DFT results

crystal; symmetry; system; functional; remark; highest Γ-point phonon frequency [1/cm]; measured
MnSnNP; P3m1; -; MACE-MPA-0 (machine-learned potential); without LO-TO splitting; 454; -
KCuTiN2; P-4m2; +1% (001) biaxial strain; DFT-PBEsol; without LO-TO splitting; 530; -
w-BN; -; +1.5% (0001) biaxial strain; DFT-PBEsol; without LO-TO splitting; 1100; unstrained BN (hexagonal, P63/mmc): highest zone-centre phonon = 1370 cm⁻¹ (Lorentz oscillator parameters from literature infrared data)
SrS; Fm-3m; in the unit cell of SrSe; PBE+D3; without LO-TO splitting; 135; unstrained SrS (NaCl type, Fm-3m): zone-centre TO phonon = 194 cm⁻¹
YSeH; P-6m2; +1.5% (0001) biaxial strain; DFT-PBE; without LO-TO splitting; 984; -
LiAgCu; Imma; -; SevenNet-0 (machine-learned potential); without LO-TO splitting; 297; -
cubic PbTiO3; Pm-3m; at 2.5 GPa; CHGNet 0.3.0 (machine-learned potential); without LO-TO splitting; 415; PbTiO3 (tetragonal perovskite, P4mm) at ambient pressure: highest zone-centre phonon = 626.8 cm⁻¹ (ceramic, 300 K, unpolarised Raman)
Sc2Y2AlN5; R3m; -; MACE-MPA-0 (machine-learned potential); without LO-TO splitting; 632; -
Nb2CN; R-3m; ε_[0001] = +1.6%, uniaxial; DFT-r2SCAN; without LO-TO splitting; 676; -
CrSeO6; P4mm; -; PET-OMat-S (machine-learned potential); without LO-TO splitting; 1019; -
ordered CuIn0.5Al0.5O2; P-3m1; -; SevenNet-l3i5+D3(BJ) (machine-learned potential); without LO-TO splitting; 763; -
rock-salt HfC; Fm-3m; -2% (001) biaxial strain; PET-OMat-S (machine-learned potential); without LO-TO splitting; 438; -
KAsGeO; R3m; -; MACE-MPA-0 (machine-learned potential); "doubtful: it relaxed to a cell whose proportions differ from the given one's by over 8%; without LO-TO splitting"; 844; -
Li2Ca4AgCd; R-3m; -; DFT-PBE; without LO-TO splitting; 263; -
trigonal Te; -; +1.2% (0001) biaxial strain; DFT (LDA); without LO-TO splitting; 128; unstrained Te (trigonal, P3121): highest zone-centre phonon = 140 cm⁻¹ (300 K, Raman scattering)
Pd9In2Sn; P-3m1; -; PET-OMat-S (machine-learned potential); without LO-TO splitting; 188; -
ordered KTa0.5Nb0.5O3; P4/mmm; -; DFT-PBE; without LO-TO splitting; 786; -
CdTe; -; -1.5% (001) biaxial strain; Stillinger-Weber (force field); without LO-TO splitting; 173; unstrained CdTe (F-43m): highest zone-centre phonon = 141 cm⁻¹ (Raman scattering)
AlB3N3P; Cm; -; GFN1-xTB (tight binding); without LO-TO splitting; 1326; -
Si2Mo2CN; Cmmm; -; MACE-MPA-0 (machine-learned potential); "doubtful: it relaxed to a cell whose proportions differ from the given one's by over 8%; without LO-TO splitting"; 574; -
rock-salt NbN; -; -; DFT-PBE; without LO-TO splitting; 378; -
LiMgF3; Pm-3m; -; DFT (LDA); without LO-TO splitting; 734; -
Rb4GaVF12; P-3m1; ε_[0001] = +3%, uniaxial; DFT-PBEsol; without LO-TO splitting; 691; -
ordered In0.8Ga0.2As0.4Sb0.6; Cm; -; PET-OMat-S+D3(BJ) (machine-learned potential); without LO-TO splitting; 233; -
PbHg5S3Se3; Cm; -; PET-MAD-S 1.6+D3(BJ) (machine-learned potential); without LO-TO splitting; 285; -
ordered In0.25Ga0.25Al0.5P; R3m; -; SevenNet-l3i5 (machine-learned potential); without LO-TO splitting; 417; -
BiSbSe2Te; -; atomically thin sheet; DFT-r2SCAN; without LO-TO splitting; 188; -
MoSi2-type Hf2Cu; I4/mmm; ε_[001] = +1.2%, uniaxial; DFT-PBEsol; without LO-TO splitting; 159; -
MnNi2; P-3m1; -; PET-OMat-S (machine-learned potential); without LO-TO splitting; 284; -
LaF3; Pnma; ε_[100] = -0.5%, uniaxial; PET-OMat-S (machine-learned potential); without LO-TO splitting; 435; -
B2 CoSi; -; (111) biaxial strain, ε∥ = +3.6%, ε⊥ = 0; PET-OMat-S (machine-learned potential); without LO-TO splitting; 265; unstrained CoSi (P213): highest zone-centre phonon = 420 cm⁻¹ (single crystal, infrared reflectivity)
BAl3N2P2; Pm; -; PET-OMat-S (machine-learned potential); without LO-TO splitting; 830; -